DFT results

Sr2TiSnO6 (space group P4/mmm) by rigid-ion Morse (force field) => mean atomic volume 12.8 Å³ per atom
2H-copper indium oxide (space group P6_3/mmc), -2.4% isotropic strain within the (0001) plane by MACE-MPA-0 (machine-learned potential) => mean atomic volume 13.9 Å³ per atom [lab value: unstrained CuInO2 (R-3m): volume = 13.60 Å³/atom (diffraction)]
Cu2NiTi3S8 (space group R-3m), +1.6% biaxial strain in the (0001) plane by DFT-PBE => mean atomic volume 18.0 Å³ per atom
hafnia (HfO2) (space group P4_2/nmc), +1% isotropic strain within the (001) plane by DFT-PBEsol => average electronic part of the relative permittivity 5.000, mean long-wavelength refractive index 2.236, birefringence n∥ − n⊥ relative to the optic axis -0.136 [lab value: unstrained HfO2 (phase not stated): electronic permittivity = 4 (from refractive index squared), refractive index = 2.122 (at 589 nm)]
HfTa2Nb2N5 (space group I4mm) by SevenNet-l3i5 (machine-learned potential) => mean atomic volume 11.2 Å³ per atom
cesium fluorosilicate (Cs2SiF6) (space group Fm-3m) by DFT-PBEsol => calculated energy band gap 7.24 eV
ilmenite-type manganese(II) titanate, -1% axial strain in the [0001] direction by SCAN (remark: doubtful) => me* 2.71 m_0
strontium hydride (SrH2) (space group Fm-3m) by HSE06@PBE => calculated energy band gap 1.82 eV